rev-vdW-DF2 run on monoclinic AsSb in C2/m finished: formation energy = 0.01 eV/atom
RPA@r2SCAN run on tetragonal MgCuP in P4/nmm finished: formation energy = -0.52 eV/atom
GGA-PBEsol run on Mn7LiCu4 in Pmm2 (remark: doubtful) finished: formation energy = 0.21 eV/atom
r2SCAN+D3(BJ) run on orthorhombic WVS4 in Cmm2 finished: formation energy = -1.01 eV/atom
PET-OMat-S (machine-learned potential) run on monoclinic AgCu2Sn4 in C2/m finished: formation energy = 0.03 eV/atom
TM run on CaIr2In9 in P6/mmm (remark: doubtful: it includes the strain energy of another functional's geometry) finished: formation energy = -0.20 eV/atom
r²SCAN run on Au4Ni in I4/mmm finished: formation energy = 0.04 eV/atom
GGA-PBEsol run on In2Ga3P5 in Cm finished: formation energy = -0.31 eV/atom
PET-OMat-S (machine-learned potential) run on Mo4Co3Ir in Pmm2 finished: formation energy = -0.05 eV/atom
PET-OMat-S (machine-learned potential) run on rhombohedral Hf5Si2N3 in R-3m finished: formation energy = -1.27 eV/atom
GGA-PBEsol run on SrSbS4 in P-1 finished: formation energy = -0.75 eV/atom
HSE run on orthorhombic Zr3SiP in Cmcm finished: formation energy = -1.08 eV/atom
MACE-MPA-0 (machine-learned potential) run on InSiO in R-3m finished: formation energy = -0.74 eV/atom
GGA-PBEsol run on tetragonal CrCu5P in P4/mmm (remark: not the ground state) finished: formation energy = 0.19 eV/atom
LDA run on tetragonal V7Ru in I4/mmm finished: formation energy = -0.17 eV/atom
BLYP run on rhombohedral Ir3Cu2 in R-3m (remark: doubtful: it includes the strain energy of another functional's geometry) finished: formation energy = 0.11 eV/atom
MACE-MPA-0 (machine-learned potential) run on monoclinic W2Mo3 in C2/m finished: formation energy = 0.00 eV/atom
GGA-PBEsol run on trigonal Cd5HgS3Se3 in P3m1 finished: formation energy = -0.51 eV/atom
HSE run on monoclinic BaSiTe3 in C2/m finished: formation energy = -0.86 eV/atom
mBEEF run on WSnS2Se2 in P-3m1 (remark: doubtful: it includes the strain energy of another functional's geometry) finished: formation energy = -0.20 eV/atom
r²SCAN run on tetragonal CdMgS2 in I-42d finished: formation energy = -1.23 eV/atom
SCAN+rVV10 run on SrPbCr2O8 in I-4m2 finished: formation energy = -2.13 eV/atom
GGA-PBEsol run on orthorhombic V2CoGa in Immm finished: formation energy = -0.26 eV/atom
r2SCAN+rVV10 run on rhombohedral TiTaCo3Ir in R3m finished: formation energy = -0.32 eV/atom
r²SCAN run on rhombohedral Pt2NiSi3 in R3m finished: formation energy = -0.45 eV/atom
MACE-MPA-0 (machine-learned potential) run on D019 Ni3In finished: formation energy = -0.07 eV/atom [measured: formation enthalpy = -47.1 kJ/mol (at 298 K)]
PET-MAD-S 1.6 (machine-learned potential) run on hexagonal TiMoS2Te2 in P-6m2 (remark: doubtful: it includes the strain energy of another functional's geometry) finished: formation energy = -0.74 eV/atom
SOGGA run on tetragonal Ta4N5 in I4/m (remark: doubtful: it includes the strain energy of another functional's geometry) finished: formation energy = -1.27 eV/atom
GGA-PBEsol run on monoclinic Sr2IrGa2 in C2/m finished: formation energy = -0.45 eV/atom
r²SCAN run on tetragonal LiAgGa2Se4 in I-4 finished: formation energy = -0.80 eV/atom
SevenNet-0 (machine-learned potential) run on rhombohedral SnMg3O4 in R-3m finished: formation energy = -2.17 eV/atom
optB88-vdW run on orthorhombic MgZn3Se2Te2 in Pmm2 finished: formation energy = -0.65 eV/atom